Computed values

wurtzite MgO, (10-10) slab, 11.4 Å film; r²SCAN; computed electronic band gap: 3.50 eV; vs experiment: bulk MgO (phase not stated): band gap = 7.8 eV (bulk value, approximate)
Pb3SeTe2 (space group P-3m1); HSEsol; computed electronic band gap: 0.88 eV
MgSiO3 (space group C2/m); HSE06@PBE; computed electronic band gap: 6.29 eV; vs experiment: MgSiO3 (enstatite, Pbca): band gap = 8.8 eV (300 K, normal-incidence specular reflectance)
Hf2TiN3 (space group R32); GGA-PBEsol; computed electronic band gap: 0.00 eV
vacancy-ordered double perovskite Cs2TeBr6 (space group Fm-3m); HSE06@PBE; computed electronic band gap: 2.59 eV; vs experiment: optical gap = 2.68 eV (powder, UV-visible absorption)
KLaPdO3 (space group C2/m), (1 0 0) slab, 13.0 Å film; GGA-PBE; computed electronic band gap: 0.34 eV
Ga3PAs2 (space group Imm2), (0 1 0) slab, 6.0 Å film; GGA-PBE; computed electronic band gap: 0.46 eV
K3B2Ta3O12 (space group P-62m); HSEsol; computed electronic band gap: 4.08 eV; vs experiment: band gap = 4.2 eV (powder)
GeO2 (space group P4_32_12), (0 0 1) slab, 5.5 Å film; HSE06@PBE; computed electronic band gap: 3.74 eV; vs experiment: bulk GeO2 (rutile, P42/mnm): band gap = 4.68 eV (10 K, optical absorption)
Na (space group Pm-3n), (0 0 1) slab, 10.8 Å film; GGA-PBE; computed electronic band gap: 0.00 eV; vs experiment: bulk Na (phase not stated): band gap = 0 eV (a metal, no gap)
ordered Hg0.25Zn0.75S (space group Cm), (0 1 0) slab, 7.7 Å film; GGA-PBEsol; computed electronic band gap: 2.00 eV
CsGaS2-mC16; GW (G₀W₀@PBE); computed electronic band gap: 4.85 eV
MgHfO3 (space group R-3); HSEsol; computed electronic band gap: 6.65 eV
ordered PbZr0.5Ti0.5O3 (space group P4mm); mBJ; computed electronic band gap: 3.03 eV
WCrGe2Si2 (space group Amm2), (010) surface, 4.6 Å film; r²SCAN (remark: doubtful); computed electronic band gap: 0.00 eV
Se (space group Pbam), (110) surface, 18.1 Å film; r²SCAN+D4; computed electronic band gap: 0.00 eV; vs experiment: bulk Se (gray, helical chains, P3121): band gap = 1.84 eV
Nb2Cr2CN (space group P4mm), (1 1 0) slab, 6.4 Å film; GGA-PBEsol; computed electronic band gap: 0.00 eV
antifluorite Rb2Se (space group Fm-3m); optB88-vdW; computed electronic band gap: 1.64 eV
KNaTeO3 (space group P3); HSE; computed electronic band gap: 4.73 eV
Ta3Si5Ge (space group C2); GGA-PBE; computed electronic band gap: 0.00 eV
wurtzite MgSe, (10-10) slab, 14.6 Å film; LDA; computed electronic band gap: 2.57 eV; vs experiment: bulk MgSe (zinc blende, F-43m): band gap = 4.05 eV (300 K)
ordered MoSe0.5Te1.5 (space group Pmn2_1), nanosheet, 2 layers; HSE; computed electronic band gap: 1.32 eV
YB2C2 (space group P4/mbm); LDA; computed electronic band gap: 0.00 eV; vs experiment: band gap = 0 eV (a metal, no gap)
double hexagonal close-packed La, (0001) slab, 21.2 Å film; GGA-PBE; computed electronic band gap: 0.00 eV; vs experiment: bulk La (P63/mmc): band gap = 0 eV (a metal, no gap)